Computed values

Calculations on europium(II) tetraborate [Pmn2_1] with PBE+U yield a magnetic moment of 0.58 μ_B/atom. In the lab, GaPO4 (P3121) shows a volume of 12.74 Å³/atom (293 K, diffraction). With MACE-MPA-0 (machine-learned potential), we obtain for gallium(III) phosphate [I-4] a volume of 16.0 Å³/atom.